First-principles data

MnP-type NiSi (wavelength: 633, thickness: 10) was studied in r2SCAN, from the optical spectrum, where its intraband plasma frequency equals 5.41 eV. When NiSi (Pnma) is measured, the plasma energy is 3.8 eV (Drude fit to optical constants).

A (012) slab of triclinic P (P-1) was studied in r2SCAN+rVV10, where its surface energy equals 0.13 J/m2.

Within r2SCAN meta-GGA, triclinic K3BiO4 (P-1) is found to have an E_form of -1.43 eV per atom.

Ti2NbSnN (Cmcm) was studied in r2SCAN meta-GGA, where its density ρ equals 7.00 g/cm³, its energy above the convex hull of competing phases equals 53 meV atom⁻¹, its cohesive energy per atom equals 5.71 eV per atom and its DOS at E_F equals 0.58 per eV per atom.

Ta4C3 (R3m) was studied in r2SCAN meta-GGA, where its bulk modulus B equals 299 GPa.

monoclinic Ba4Sn2Bi5 (P2/m) was studied in r2SCAN+rVV10, where its net magnetization equals 0.00 μ_B/atom.

A (112) slab of tetragonal Ti2NbZn (I4/mmm) was studied in r2SCAN+rVV10, where its work function equals 4.48 eV.

Within r2SCAN meta-GGA, tetragonal Hf2Au (I4/mmm) is found to have a shear elastic modulus of 66 GPa and an E of 171 GPa.

Within r2SCAN+U, monoclinic CuMn2O5 (C2/c) is found to have a V/N of 9.7 Å³ per atom.

Ba11(CN2)2N6 (Pnn2) (temperature: 900, bands: hse06, carriers: holes, doping: 19) was studied in strained cells' stresses (r2SCAN), where its longitudinal modulus C_L as entered in AMSET equals 62 GPa.

Within r2SCAN meta-GGA, triclinic Cu2ZnSiTe2Se2 (P1) is found to have a V/N of 23.8 Å³ per atom.

SrV2O5 (Pmmn) was studied in HSE06 hybrid DFT, where its theoretical minimum direct band gap equals 3.32 eV and its theoretical band gap with SOC equals 3.28 eV.

TiWB2 (Amm2) was studied in DFT (PBEsol), where its e-ph-limited resistivity at 300 K, minimised over current direction equals 10.13 μΩ·cm, its resistivity anisotropy ρ_max/ρ_min equals 1.55, its electron-phonon resistivity at 77 K in the Ziman approximation equals 0.90 μΩ·cm, its phonon-limited temperature coefficient of resistivity α (300 K) equals 0.459 % per K, its electron momentum relaxation time at 300 K (Drude model) equals 29.0 fs and its ħω_p (PBEsol) equals 3.81 eV.

SrMg5Sb4 (P-3m1) was studied in r2SCAN+rVV10, where its E_form equals -0.70 eV per atom.

Within HSE06 hybrid DFT, MgBeTe2 (I-42d) is found to have an E_form of -0.73 eV per atom.

Within r2SCAN meta-GGA, C14 Laves phase ThMn2 (P63/mmc) is found to have a shear elastic modulus of 49 GPa and an E of 116 GPa.